1. NbZr3C2Ge2 (Cmm2): SevenNet-0 (machine-learned potential) ΔE_f -0.18 eV per atom
2. MoWS2Se2 (P-6m2), -0.75% biaxial strain in the (0001) plane: LDA m_e* 0.46 m₀
3. BaPd2CSe (P4mm): PBEsol density of electronic states g(E) within roughly 0.2 eV on either side of the Fermi level 0.363 states/eV per atom
4. rock-salt SnS (Fm-3m): LDA bulk elastic modulus 65 GPa; vs experimental value: SnS (Pnma): bulk modulus = 38.68 GPa (polycrystal, 97% dense, ultrasonic speeds)